DFT results

titanium palladium nickel germanide (Ti2Pd3NiGe3) (Amm2) (under biaxial strain of -2.25% in the (001) plane) was studied in r²SCAN, where its lattice constant a equals 3.623 Å, its lattice constant b equals 11.04 Å, its lattice constant c equals 6.666 Å, its density equals 8.618 g/cm³, its mean distance to the nearest neighbour equals 2.519 Å and its shortest distance from Ni to its first shell of neighbours equals 2.490 Å. Within r²SCAN, magnesium copper tungsten nitride (MgCu2WN4) (I-42m) is found to have a lattice constant a of 4.636 Å, a lattice constant c of 8.923 Å, a density of 6.776 g/cm³, a mean distance to the nearest neighbour of 1.932 Å, a shortest distance from N to its first shell of neighbours of 1.879 Å and a longest distance from N to its first shell of neighbours of 2.064 Å. ordered MgSn0.5Si0.5N2 (I-42m) ([001] axis strained uniaxially by -0.5%) was studied in HSE06, where its lattice constant a equals 4.505 Å, its lattice constant c equals 9.432 Å, its density equals 4.362 g/cm³, its mean distance to the nearest neighbour equals 1.876 Å, its shortest distance from N to its first shell of neighbours equals 1.762 Å and its longest distance from N to its first shell of neighbours equals 1.762 Å. barium iron nitride (BaFeN3) (Pmc21) was studied in r²SCAN, where its lattice constant a equals 3.961 Å, its lattice constant b equals 7.516 Å, its lattice constant c equals 5.783 Å, its density equals 4.537 g/cm³ and its mean distance to the nearest neighbour equals 1.731 Å. intermetallic Mg2Zr2Mn (I4/mmm) was studied in r²SCAN, where its lattice constant a equals 3.116 Å, its lattice constant c equals 20.99 Å, its density equals 4.661 g/cm³, its mean distance to the nearest neighbour equals 2.868 Å, its shortest distance from Zr to its first shell of neighbours equals 2.703 Å and its longest distance from Zr to its first shell of neighbours equals 2.703 Å. Within r²SCAN, Ba4AgAu2Bi (R-3m) is found to have a lattice constant a of 5.680 Å, a lattice constant c of 30.52 Å, a density of 7.360 g/cm³ and a mean distance to the nearest neighbour of 3.429 Å. intermetallic Y3Pd2In3 (P-62m) (under biaxial strain of -0.8% in the (0001) plane) was studied in r²SCAN, where its lattice constant a equals 7.619 Å, its lattice constant c equals 3.689 Å, its density equals 7.378 g/cm³, its mean distance to the nearest neighbour equals 2.959 Å, its shortest distance from Y to its first shell of neighbours equals 2.939 Å and its longest distance from Y to its first shell of neighbours equals 2.939 Å. lanthanum platinum selenide (La4PtSe3) (Cmmm) was studied in r²SCAN, where its lattice constant a equals 8.719 Å, its lattice constant b equals 12.41 Å, its lattice constant c equals 4.235 Å, its density equals 7.158 g/cm³, its mean distance to the nearest neighbour equals 3.004 Å and its shortest distance from Se to its first shell of neighbours equals 3.039 Å. Ag2HgGeS2Se2 (Fmm2) was studied in HSE06, where its lattice constant a equals 8.066 Å, its lattice constant b equals 8.268 Å, its lattice constant c equals 12.01 Å, its density equals 5.897 g/cm³ and its mean distance to the nearest neighbour equals 2.400 Å. PuRh3 (Pm-3m) (+3.6% biaxial strain in the (111) plane) was studied in r²SCAN, where its lattice constant a equals 4.020 Å, its density equals 14.18 g/cm³, its mean distance to the nearest neighbour equals 2.775 Å, its shortest distance from Pu to its first shell of neighbours equals 2.775 Å, its longest distance from Pu to its first shell of neighbours equals 2.908 Å and its strain normal to the (111) plane equals -3.582 %. As measured, unstrained PuRh3 (AuCu3 type, Pm-3m) has a = 4.01 Å (polycrystal, 298 K, X-ray powder diffraction). intermetallic V5Ru4Co (P4/mmm) (under biaxial strain of -1.5% in the (001) plane) was studied in r²SCAN, where its lattice constant a equals 2.949 Å, its lattice constant c equals 15.03 Å, its density equals 9.124 g/cm³, its mean distance to the nearest neighbour equals 2.552 Å, its shortest distance from Co to its first shell of neighbours equals 2.512 Å and its longest distance from Co to its first shell of neighbours equals 2.949 Å. Pb3Ge5Se2Te6 (Cm) ([100] axis strained uniaxially by -0.5%) was studied in r²SCAN, where its lattice constant a equals 7.882 Å, its lattice constant b equals 4.281 Å, its lattice constant c equals 28.20 Å, its density equals 6.671 g/cm³, its mean distance to the nearest neighbour equals 2.812 Å and its shortest distance from Ge to its first shell of neighbours equals 2.561 Å. Within GGA-PBEsol, intermetallic Hf2Mn3Ir (R-3m) (magnetic ordering: UUD) is found to have a lattice constant a of 4.842 Å, a lattice constant c of 12.68 Å, a density of 13.69 g/cm³ and a mean distance to the nearest neighbour of 2.578 Å. Within r²SCAN, intermetallic Mg2RhAl3 (R-3m) (under 20 GPa) is found to have a lattice constant a of 4.992 Å, a lattice constant c of 11.98 Å, a density of 4.481 g/cm³, a mean distance to the nearest neighbour of 2.593 Å, a shortest distance from Al to its first shell of neighbours of 2.462 Å and a longest distance from Al to its first shell of neighbours of 2.926 Å. Within r²SCAN, Au2Pb (Fd-3m) is found to have a lattice constant a of 8.045 Å, a density of 15.34 g/cm³, a mean distance to the nearest neighbour of 3.008 Å, a shortest distance from Pb to its first shell of neighbours of 3.335 Å and a longest distance from Pb to its first shell of neighbours of 3.484 Å. In the lab, it shows a = 7.91 Å (C15 (Cu2Mg type)). Within r²SCAN, intermetallic Ta4NbFe (C2/m) is found to have a lattice constant a of 10.32 Å, a lattice constant b of 3.235 Å, a lattice constant c of 6.372 Å, a density of 14.38 g/cm³, a mean distance to the nearest neighbour of 2.734 Å and a β of the conventional cell of 108.7 °. Within r²SCAN, intermetallic Ti2Fe (I4/mmm) is found to have a lattice constant a of 2.975 Å, a lattice constant c of 9.539 Å, a density of 5.961 g/cm³, a mean distance to the nearest neighbour of 2.555 Å, a shortest distance from Fe to its first shell of neighbours of 2.555 Å and a longest distance from Fe to its first shell of neighbours of 2.555 Å. Within r2SCAN+rVV10, γ-germanium telluride (under 4 GPa) is found to have a lattice constant a of 11.63 Å, a lattice constant b of 4.112 Å, a lattice constant c of 4.112 Å, a density of 6.762 g/cm³, a mean distance to the nearest neighbour of 2.908 Å and a shortest distance from Ge to its first shell of neighbours of 2.908 Å. Measurements on GeTe (rhombohedral, R3m) at ambient pressure find a density of 6.19 g/cm³. tin germanide (Sn7Ge5) (Cm) was studied in r²SCAN, where its lattice constant a equals 6.204 Å, its lattice constant b equals 5.555 Å, its lattice constant c equals 16.98 Å, its density equals 6.880 g/cm³, its mean distance to the nearest neighbour equals 2.758 Å and its β of the conventional cell equals 100.0 °. Sr3NiN2O (P4/mmm) was studied in r²SCAN, where its lattice constant a equals 3.780 Å, its lattice constant c equals 8.805 Å, its density equals 4.826 g/cm³, its mean distance to the nearest neighbour equals 2.215 Å, its shortest distance from N to its first shell of neighbours equals 1.748 Å and its longest distance from N to its first shell of neighbours equals 1.748 Å. Within HSE06, NiZnC4N4 (P42/mcm) (under 3 GPa) is found to have a lattice constant a of 4.968 Å, a lattice constant c of 13.62 Å, a density of 2.253 g/cm³, a mean distance to the nearest neighbour of 1.298 Å, a shortest distance from Ni to its first shell of neighbours of 1.821 Å and a longest distance from Ni to its first shell of neighbours of 1.821 Å. Experimentally, NiZnC4N4 (P42/mcm) at ambient pressure has a = 5.263, c = 12.987 Å (single crystal, 300 K, single-crystal X-ray diffraction). AgPtCuAl5 (P4mm) (+1.5% uniaxial strain along [001]) was studied in r²SCAN, where its lattice constant a equals 2.815 Å, its lattice constant c equals 15.22 Å, its density equals 6.904 g/cm³, its mean distance to the nearest neighbour equals 2.678 Å, its shortest distance from Pt to its first shell of neighbours equals 2.655 Å and its longest distance from Pt to its first shell of neighbours equals 2.815 Å. potassium calcium niobium oxide (KCaNb2O6) (Cmmm) was studied in r²SCAN, where its lattice constant a equals 7.916 Å, its lattice constant b equals 8.006 Å, its lattice constant c equals 3.998 Å, its density equals 4.731 g/cm³ and its mean distance to the nearest neighbour equals 2.132 Å. Within r²SCAN, W4IrPt3 (Fmm2) (+1.6% uniaxial strain along [010]) is found to have a lattice constant a of 5.481 Å, a lattice constant b of 9.104 Å, a lattice constant c of 9.827 Å, a density of 20.49 g/cm³, a mean distance to the nearest neighbour of 2.740 Å and a shortest distance from W to its first shell of neighbours of 2.737 Å. intermetallic Nb5Ir7 (Pmm2) was studied in r²SCAN, where its lattice constant a equals 2.826 Å, its lattice constant b equals 13.71 Å, its lattice constant c equals 4.832 Å, its density equals 16.05 g/cm³, its mean distance to the nearest neighbour equals 2.747 Å and its shortest distance from Ir to its first shell of neighbours equals 2.716 Å. Within GGA-PBEsol, intermetallic Ag2NiSn (P4/nmm) is found to have a lattice constant a of 4.154 Å, a lattice constant c of 7.482 Å, a density of 10.11 g/cm³ and a mean distance to the nearest neighbour of 2.698 Å. Within r²SCAN, CaAu2Sn7 (I4/mmm) (+0.75% uniaxial strain along [001]) is found to have a lattice constant a of 4.688 Å, a lattice constant c of 23.92 Å, a density of 7.990 g/cm³, a mean distance to the nearest neighbour of 2.998 Å, a shortest distance from Sn to its first shell of neighbours of 2.898 Å and a longest distance from Sn to its first shell of neighbours of 3.429 Å. intermetallic Fe3Ir (P63/mmc) was studied in r²SCAN, where its lattice constant a equals 5.065 Å, its lattice constant c equals 3.974 Å, its density equals 13.53 g/cm³, its mean distance to the nearest neighbour equals 2.440 Å, its shortest distance from Ir to its first shell of neighbours equals 2.507 Å and its longest distance from Ir to its first shell of neighbours equals 2.533 Å. ordered In0.125Ga0.875Te0.375Se0.625 (P3m1) (under biaxial strain of -1.5% in the (0001) plane) was studied in HSE06+D3, where its lattice constant a equals 3.849 Å, its lattice constant c equals 33.85 Å, its density equals 5.279 g/cm³, its mean distance to the nearest neighbour equals 2.510 Å, its shortest distance from Se to its first shell of neighbours equals 2.484 Å and its longest distance from Se to its first shell of neighbours equals 2.489 Å. intermetallic TiBi (Pm-3m) was studied in r²SCAN, where its lattice constant a equals 3.510 Å, its density equals 9.862 g/cm³, its mean distance to the nearest neighbour equals 3.040 Å and its shortest distance from Bi to another atom equals 3.040 Å. FeCoPd4Ni10 (C2/m) was studied in GGA-PBEsol, where its lattice constant a equals 5.527 Å, its lattice constant b equals 14.99 Å, its lattice constant c equals 5.102 Å, its density equals 9.968 g/cm³, its mean distance to the nearest neighbour equals 2.455 Å and its β of the conventional cell equals 117.3 °. ordered Ge0.8Sn0.2S0.2Te0.8 (R-3m) (under 2 GPa) was studied in r²SCAN, where its lattice constant a equals 4.148 Å, its lattice constant c equals 50.76 Å, its density equals 6.269 g/cm³, its mean distance to the nearest neighbour equals 2.901 Å, its shortest distance from Te to its first shell of neighbours equals 2.942 Å and its longest distance from Te to its first shell of neighbours equals 3.098 Å.